NaSr₂Nb₄Zn₁₂ (No. 160); r²SCAN+rVV10; mass density 6.09 g cm⁻³; energy relative to competing phases 109 meV/atom; cohesive energy (E_coh) 2.87 eV/atom; total DOS at the Fermi energy 0.43 per eV per atom
gallium(II) telluride (No. 164); r²SCAN+rVV10; theoretical E_g^dir 0.80 eV [observed: GaTe (P63/mmc): smallest direct gap 1.45 eV (film, optical transmission)]
Ra₂Ba₂O(O₂)₃ (No. 51); r²SCAN+rVV10; formation energy per atom -2.20 eV/atom
BeAl₂SnN₄ (No. 26); HSEsol; theoretical E_g^dir 3.89 eV; mass density 4.71 g cm⁻³; energy relative to competing phases 55 meV/atom
RbNaCa₂Re₂O₁₀ (No. 129); DFT (r2SCAN); weighted surface energy γ̄ (Wulff shape) 0.24 J m⁻²; Wulff area ratio A_{hkl}/A_total for the dominant form 55 %; flatness of the equilibrium crystal shape 3.47; Wulff shape elongation 1; equilibrium morphology sphericity 0.72; formation energy at a particle size of 5 nm -2.288 eV/atom
BaSr₃B₈S₁₆ (No. 16); DFT (r2SCAN); shear modulus 26 GPa; modulus of elasticity 67 GPa
Na3Li4SrAg2Mg2Te8 (Pm); DFT (r2SCAN); mass density 4.23 g cm⁻³; energy relative to competing phases 81 meV/atom; cohesive energy (E_coh) 2.91 eV/atom; total DOS at the Fermi energy 0.16 per eV per atom
Li₁₁CuZr₄Nb₄Te₈O₄₈ (No. 1); r²SCANh; formation energy per atom -2.11 eV/atom
Cd₃Se₂S (No. 71); r²SCAN+rVV10; incompressibility 78 GPa
SmRu2Si2 (I4/mmm), (116) surface; DFT-LDA; WF 4.29 eV
PbZn(BO3)2 (R-3), (10-14) surface, atoms: relaxed in HSE06; r²SCAN+rVV10; ionization potential (semilocal DFT) 7.69 eV; electron affinity (semilocal DFT) 5.82 eV
K₂F (No. 194), (101̄4) face; DFT (r2SCAN); WF 2.32 eV
CdBe4Te5 (Pmn21); DFT (r2SCAN); r2SCAN electronic dielectric constant 7.14
BeAlAsTe (R3m); HSE06+D3; formation energy per atom -0.48 eV/atom
Hg₂(BF₄)F₃ (No. 12); HSE06+D3; average volume per atom 16.9 A^3/atom
stannite-type CuZn₂InSe₄; DFT (r2SCAN); shear modulus 27 GPa; modulus of elasticity 70 GPa
Be₄PoSe₃ (No. 25); hybrid DFT (HSE06); theoretical E_g^dir 2.08 eV; theoretical band gap in the presence of spin-orbit coupling 1.65 eV
LiRh₄In₅ (No. 12); r²SCAN+rVV10; incompressibility 146 GPa
Ca3LaH9 (P-3m1); DFT (r2SCAN); formation energy per atom -0.64 eV/atom
In₂Si₂O₅ (No. 225); DFT (r2SCAN); magnetization M 0.00 μ_B/atom
gallium(III) oxide (No. 194); hybrid DFT (HSE06); theoretical E_g^dir 3.94 eV; theoretical band gap in the presence of spin-orbit coupling 3.94 eV [observed: Ga2O3 (monoclinic, C2/m): band gap 4.9 eV; Ga2O3 (β, C2/m): smallest direct gap 4.9 eV (ARPES)]
Ti9GeS16 (C2/m); DFT (r2SCAN); incompressibility 58 GPa
AcVO₄ (No. 64); hybrid DFT (HSE06); theoretical band gap E_g 4.79 eV
Cu₅₆Au₁₂Si₉ (No. 148), (0001) face, slab: large; the study of adsorption in BEEF-vdW (on RPBE's structures); standard deviation of the hydrogen adsorption energy over the BEEF-vdW ensemble 0.12 eV; standard deviation of the oxygen adsorption energy over the BEEF-vdW ensemble 0.20 eV; BEEF-vdW error estimate for the adsorption energy of hydrogen relative to that of oxygen 0.17 eV